First-principles data

Formula, Space group, Case, experimental value, Theory, Remark, Result
CrSn4, Im-3m, -, -, AM05, -, lowest optical phonon at the zone centre (negative if imaginary) -28.09 cm⁻¹
Zr4AsO2S, P-6m2, -, -, DFT (PBEsol), -, elastic constant C33 258.4 GPa; elastic constant C44 97.06 GPa; Poisson's ratio (Hill average) 0.341; longitudinal speed of sound in a polycrystal 5.931 km/s; transverse speed of sound in a polycrystal 2.916 km/s; elastic Debye temperature 395.7 K
Hf2PdAl3, R-3m, -, -, r2SCAN meta-GGA, -, density of states within about 0.2 eV of the Fermi level 0.739 states/eV per atom
Mo4C3Si, Pmm2, -, -, HISS+SOC, -, volume 11 Å³/atom
RbMg4Sb3, P4/mmm, at 2 GPa, -, HSE06 hybrid DFT, -, calculated smallest direct gap 1.405 eV
Cd8Se3Te5, P3m1, -, -, DFT (PBEsol), -, lowest optical phonon at the zone centre (negative if imaginary) 14.85 cm⁻¹; mean lattice thermal conductivity at 300 K 3.171 W/(m K); lattice thermal conductivity across the c axis at 300 K 3.276 W/(m K); lattice thermal conductivity along the c axis at 300 K 2.962 W/(m K); mean lattice thermal conductivity at 300 K with a single isotope of each element 3.209 W/(m K)
NaHgSbS4, I-4, -, -, DFT (PBEsol), -, hole mass (harmonic mean over directions) 1.687 m_e; shear modulus (Hill average) 3.64 GPa; Young's modulus (Hill average) 10.15 GPa; elastic constant C11 22.11 GPa; elastic constant C12 12.30 GPa
Cu2SnTe3, Imm2, under 6 GPa pressure, -, optB86b-vdW, -, density of states within about 0.2 eV of the Fermi level 0.098 states/eV per atom
Zr2TiCo6Sn3, Immm, -, -, r2SCAN meta-GGA, -, density of states within about 0.4 eV of the Fermi level 0.270 states/eV per atom; spin polarisation near the Fermi level 51.19 %; largest spin moment on one atom 1.253 μB
Fr2LuInI6, Fm-3m, -, -, r2SCAN meta-GGA, -, mean electronic relative permittivity 3.914; long-wavelength refractive index (mean over directions) 1.978; birefringence (extraordinary less ordinary index) 0.000
2H-molybdenum ditelluride, P63/mmc, uniaxial strain ∥ [0001]: +1%, unstrained MoTe2 (P63/mmc): volume 24.96 Å³/atom (diffraction), rVV10, -, volume 27 Å³/atom
Pb2ZnSnTe4, R-3m, cell parameters taken from Pb2CdSnTe4, -, r2SCAN meta-GGA, without LO-TO splitting, top optical phonon 126 cm-1
silver thiophosphate, Pmn21, +1.5% (001) biaxial strain, "unstrained Ag3PS4 (Pmn21): band gap 2.43 eV (powder, diffuse reflectance)", HISS, -, calculated band gap 2.8 eV
Mg2CuAlSe4, I-42m, +1.5% (100) biaxial strain, -, SOGGA, without LO-TO splitting, top optical phonon 344 cm-1
chalcopyrite GaAlP2, -, +3% (001) biaxial strain, -, DFT (PBEsol), -, "energy relative to the unstrained cell 13.92 meV/atom; mean in-plane stress, positive in tension 3.637 GPa"
RbScGeCl6, P312, -, -, BLYP, -, elastic constant C33 12.65 GPa; elastic constant C44 5.25 GPa; Poisson's ratio (Hill average) 0.320; longitudinal speed of sound in a polycrystal 3.016 km/s; transverse speed of sound in a polycrystal 1.551 km/s; elastic Debye temperature 159.5 K
Ti6GaSi, P-6m2, -, -, DFT (PBEsol), -, energy of formation -0.4 eV/atom
Cu2GaAlTe4, I-4, -, -, r2SCAN meta-GGA, doubtful, static permittivity 12
BaSrLa2I10, C2, -, -, HSE06 hybrid DFT, doubtful: it includes the strain energy of another functional's geometry, energy of mixing from BaLaI5 and SrLaI5 in the C2/c structure 0.977 meV/atom
infinite-layer CaCuO2, -, uniaxial strain ∥ [100]: -1%, unstrained CaCuO2 (P4/mmm): band gap 1.5 eV, HSE06 hybrid DFT, -, calculated band gap 0.0 eV
Sc3Bi2Se, Immm, -, -, HSE06 hybrid DFT, -, energy of formation -1.1 eV/atom
CdCu6In, P-6m2, -, -, optB86b-vdW, -, volume 14 Å³/atom
nickel dioxide, P63mc, +1.5% (0001) biaxial strain, -, HSE06+D3, -, calculated band gap 2.5 eV
In3GaBi4S4, P1, -, -, BEEF-vdW, -, volume 33 Å³/atom